Calculated properties

- NaO3Br (P213): PBE0@PBE calculated lowest direct bandgap 6.934 eV
- ordered In<sub>0.5</sub>Ga<sub>0.5</sub>S<sub>0.25</sub>Se<sub>0.75</sub> (P3m1), -3% uniaxial strain parallel to [11-20]: PBE+D3(BJ) (remark: without LO-TO splitting) highest phonon wavenumber at q = 0 (without LO–TO splitting) 300 cm^-1
- ordered Sn<sub>0.5</sub>Si<sub>0.5</sub>S<sub>2</sub> (P-4m2): SevenNet-l3i5+D3(BJ) (machine-learned potential) (remark: without LO-TO splitting) highest phonon wavenumber at q = 0 (without LO–TO splitting) 538 cm^-1
- ZnPbSSe (Pmm2): PET-OMat-S (machine-learned potential) (remark: without LO-TO splitting) highest phonon wavenumber at q = 0 (without LO–TO splitting) 229 cm^-1
- hexagonal BaZrSe3 (P63/mmc), at 3 GPa: MACE-MPA-0 (machine-learned potential) mean atomic volume 27.4 A^3/atom
- Li3Al2 (R-3m): PW91 near-Fermi-level density of states (DOS, window half-width ≈ 0.2 eV) 0.196 states/eV per atom
- GaCoCr<sub>2</sub> (Fm-3m): optB88-vdW net magnetization 1.45 Bohr magnetons per atom
- w-BN (P63mc): vdW-DF-cx mean atomic volume 6.0 A^3/atom; vs measured: BN (F-43m): volume 5.91 Å³/atom (diffraction)
- ordered Na<sub>0.5</sub>K<sub>0.5</sub>Cl (P4/mmm): GGA-PBE formation enthalpy -1.88 eV/atom
- ordered TlGaSe<sub>0.5</sub>Te<sub>1.5</sub> (Pma2): HSE calculated band gap 0.74 eV
- SiGe (Pmma), +1% biaxial strain in the (001) plane, other dimensions held: GGA-PBE ΔE vs. the undeformed cell 2.188 meV atom⁻¹, average of the two in-plane principal stresses (tension taken as positive) 1.687 GPa
- PBr<sub>3</sub> (P6<sub>3</sub>), -0.5% biaxial strain parallel to (0001): rev-vdW-DF2 calculated band gap 2.77 eV
- ordered W<sub>0.5</sub>Mo<sub>0.5</sub>Pt (Pm), +3% uniaxial strain parallel to [001]: GGA-PBEsol mean atomic volume 15.2 A^3/atom
- montroydite (HgO) (Pnma): PBE+D3(BJ) (remark: doubtful) unit-cell parameter b 5.573 Å, average nearest-neighbor distance 2.066 Å, minimum first-shell distance around Hg 2.066 Å, longest center-to-vertex distance in the Hg coordination polyhedron 2.072 Å; vs measured: a = 6.612, b = 5.52, c = 3.521 Å (on the paper's own axes)
- PbCl2 (P-3m1): rev-vdW-DF2 density 5.005 g/cm^3, average nearest-neighbor distance 2.921 Å, lattice parameter along the a axis 4.342 Å, ⟨d<sub>NN</sub>⟩ (Cl site, 3-fold coordination) 2.921 Å; vs measured: PbCl2 (Pnma): density 5.85 g/cm³ (293 K)
- BaSe (Fm-3m), in the unit cell of PbSe: revPBE calculated lowest direct bandgap 1.690 eV; vs measured: unstrained BaSe (NaCl structure, Fm-3m): smallest direct gap 3.66 eV (2 K, at X)